First-principles data

We ran HSE on CaGe<sub>4</sub>O<sub>9</sub> in P321, no. 150 and found that its formation energy is -1.9 eV per atom.
When interstitial Cl in CO2 in Pa-3 is calculated with r²SCAN+rVV10, against HSE06's band edges, the defect's donor level, below the conduction-band bottom is 7.58 eV, the defect's acceptor level, above the valence-band top is 4.41 eV and the defect's deepest level, from the nearer band edge is 4.33 eV.
We ran r²SCAN on Y12Ni6Bi in Im-3 and found that its formation energy is -0.4 eV per atom.
When YGd<sub>3</sub>O<sub>6</sub> in Ia-3, no. 206 is calculated with HSE, the largest atomic moment is 6.87 μB, the magnetisation is 0.00 T and the lead of parallel spins over the best other order is -3 meV per magnetic atom.
When Ni<sub>4</sub>Co in R-3m, no. 166 is calculated with r²SCAN, the magnetic moment is 1.0 μB per atom.
When Tl2Se2S in P21/c is calculated with r²SCAN+rVV10, the bulk modulus is 18 GPa.
When MoLiS<sub>2</sub> in P-1, no. 2 is calculated with r²SCAN, the electronic permittivity by r2SCAN is 11.66.
When Re<sub>2</sub>MoTi<sub>3</sub> (1 0 0) in Cmmm, no. 65 is calculated with r²SCAN, the surface energy is 2.6 J/m².
We ran two-component LDA, unrelaxed on full-Heusler GaFeCo<sub>2</sub> (vacancy: Co) and found that its positron lifetime with Co missing is 167 ps.
We ran r²SCAN on the (102) surface of Ta2WSn in P42/mmc and found that its surface energy is 2.6 J/m².
We ran r²SCAN on Hf8N7 in Fm-3m and found that its magnetic moment is 0.0 μB per atom.
When calcium scandate in Pnma, no. 62 is calculated with r²SCAN+rVV10, the shear modulus is 94 GPa and the Young's modulus is 236 GPa.
When potassium cuprate(III) in Cmcm, no. 63 is calculated with the study of doping limits (r²SCAN, against HSE06's band edges), the n-type doping limit below the conduction-band bottom is -1.01 eV and the p-type doping limit above the valence-band top is 1.17 eV.
We ran r²SCAN on the (112) surface of IrZnIn in Pnma and found that its work function is 4.4 eV.
In the lab, Zn2V2O7 (C2/m) shows a volume of 12.71 Å³/atom (diffraction). When α-zinc pyrovanadate is calculated with r²SCAN, the volume is 13 Å³ per atom.
We ran HSE on strontium monofluorophosphate in P2<sub>1</sub>/c, no. 14 and found that its static dielectric constant is 8.